At the r2SCAN level, CoNiP₄W₂ (space group P3̄m1) (pressurized to 1.5 GPa) shows a volume of 13.1 Å³/atom.

In experiments on As4S3 (Pnma), the volume is 26.28 Å³/atom (diffraction). At the SevenNet-0+D3(BJ) (machine-learned potential) level, dimorphite (tetraarsenic trisulfide) (remark: doubtful: it relaxed to a cell whose proportions differ from the given one's by over 8%) shows a volume of 24.2 Å³/atom.

According to MACE-MPA-0 (machine-learned potential), BaPdRhGe2 (space group F222) (F222 order) has a volume of 22.5 Å³/atom.

Experiment gives C12H12N2Te2 (P-1) a volume of 11.63 Å³/atom (93 K, diffraction). According to rVV10, C₁₂H₁₂N₂Te₂ (space group P1̄) has a volume of 11.3 Å³/atom.

According to PET-OMat-S (machine-learned potential), Fe₃MnPt (space group I4mm) has a volume of 12.9 Å³/atom.

According to HSE06, Ca₂CuNi₃SiSn (space group P3m1) has a volume of 18.7 Å³/atom.

At the HSE06+D3(BJ) level, 1T-niobium disulfide (pressurized to 1.5 GPa) shows a volume of 17.3 Å³/atom.

According to HSE06, Al₄MgPt₅ (space group P4/mmm) has a volume of 14.7 Å³/atom.

In experiments on PdCu (Pm-3m), the volume is 13.34 Å³/atom (diffraction). At the PBEsol level, PdCu (space group Pnma) shows a volume of 13.1 Å³/atom.

According to HSE06, InLa₂O₂ (space group I4/mmm) (+1.6% (001) biaxial strain) has a volume of 25.1 Å³/atom.

According to SevenNet-0 (machine-learned potential), Cs2KInF4 (space group Cm) has a volume of 26.3 Å³/atom.

At the HISS level, MgCdSe2 (space group P4/mmm) shows a volume of 21.7 Å³/atom.

In the lab, AuTi (Pm-3m) shows a volume of 17.23 Å³/atom (diffraction). At the CHGNet 0.3.0 (machine-learned potential) level, B11 AuTi (remark: doubtful: it relaxed to a cell whose proportions differ from the given one's by over 8%) shows a volume of 17.3 Å³/atom.

According to SevenNet-l3i5 (machine-learned potential), Sb₃Sn (space group R3̄m) (+2% uniaxial strain parallel to [112̄0]) has a volume of 31.9 Å³/atom.

At the PBEsol level, In₃Rh (space group P4₂/mnm) (+2.25% (110) biaxial strain) shows a volume of 22.4 Å³/atom.

According to r2SCAN, Al₄In₂P₃Sb₃ (space group P3m1) has a volume of 26.5 Å³/atom.

At the MACE-MPA-0 (machine-learned potential) level, FeNiPdPt (space group Pmm2) shows a volume of 13.8 Å³/atom.

At the PET-MAD-S 1.6+D3(BJ) (machine-learned potential) level, C3H9ClSn (space group P21/m) shows a volume of 11.8 Å³/atom.

At the r2SCAN level, CrMg₂N₃ (space group C2/c) shows a volume of 11.0 Å³/atom.

At the OFR2 level, V2CrFe (space group Fm-3m) shows a volume of 11.6 Å³/atom.

At the r2SCAN level, AsBGaN (space group Pmm2) shows a volume of 13.6 Å³/atom.

According to r2SCAN, O₃PbZn (space group R32) (ordering with R32 symmetry, 71% of pairs unlike) has a volume of 12.3 Å³/atom.

When C2CuRb (P42/mmc) is measured, the volume is 25.13 Å³/atom (diffraction). According to r²SCAN+rVV10, C₂CuRb (space group P4₂/mmc) has a volume of 24.2 Å³/atom.

According to rVV10, C6H11NO2 (space group Pna21) has a volume of 7.7 Å³/atom.